Simulation summary

1. Zn₆Ni₆Lu (P6/mmm): DFT-PBE net magnetic moment 0.00 μB/atom
2. AlHf (P-6m2): LAK density of states within about 0.2 eV of the Fermi level 0.981 states/eV per atom, mean Fermi velocity 4.154 10⁵ m/s
3. MoW₃Te₈ (P-6m2), -1.2% uniaxial strain along [11-20]: DFT-PBEsol (remark: doubtful) mean electron effective mass 0.44 m_e
4. Ti2TaWN4 (P3m1), +1.5% biaxial strain in the (0001) plane: SCAN density of states within about 0.2 eV of the Fermi level 0.404 states/eV per atom
5. wurtzite ZnS (P63mc), +2% biaxial strain in the (0001) plane, other dimensions held: DFT-PBE energy relative to the unstrained cell 7.336 meV/atom, mean in-plane stress, positive in tension 3.028 GPa
6. K2MgH4 (I4/mmm), +3.6% biaxial strain in the (001) plane: DFT-PBEsol volume 16.1 Å³/atom; vs lab value: unstrained K2MgH4 (I4/mmm): volume 15.82 Å³/atom (diffraction)
7. zinc-blende gallium arsenide (F-43m), -3% uniaxial strain along [001]: MS2 volume 22.7 Å³/atom; vs lab value: unstrained GaAs (F-43m): volume 22.59 Å³/atom (diffraction)
8. K2MnF4 (I4/mmm), +0.5% biaxial strain in the (001) plane: DFT-PBEsol net magnetic moment 0.00 μB/atom
9. HfLi₈O₆ (R-3), on the lattice of Li8CeO6: DFT-PBEsol calculated band gap 4.91 eV
10. titanium monosilicide (Cmmm), +1% uniaxial strain along [100]: DFT-PBE density of states within about 0.2 eV of the Fermi level 0.560 states/eV per atom, energy relative to the unstrained cell 0.316 meV/atom, uniaxial stress, positive in tension 1.027 GPa
11. Ga2SeS, sheet: revPBE calculated smallest direct gap 2.174 eV
12. MoW₂S₃Se₃, 2D sheet, +2.4% uniaxial strain in its plane, at right angles to a shortest lattice vector: PET-MAD-S 1.6 (machine-learned potential) energy relative to the unstrained cell 6.446 meV/atom, uniaxial stress, positive in tension 2.761 N/m
13. TaSi₄C₅ (Imm2): PET-MAD-S 1.6 (machine-learned potential) lowest optical phonon at the zone centre (negative if imaginary) 139.3 cm⁻¹
14. hafnium disilicide (I4/mmm): DFT-PBEsol calculated band gap 0.00 eV; vs lab value: HfSi2 (Cmcm): band gap 0 eV (metallic, no gap)
15. PdRuSi₄ (R-3m): DFT-PBE lattice constant a 3.893 Å, lattice constant c 42.99 Å, density 5.647 g/cm³, mean distance to the nearest neighbour 2.452 Å, shortest distance from Si to its first shell of neighbours 2.402 Å, longest distance from Si to its first shell of neighbours 2.688 Å
16. TiSiC2 (P3m1), +4.5% uniaxial strain along [1-100]: HSEsol calculated smallest direct gap 1.948 eV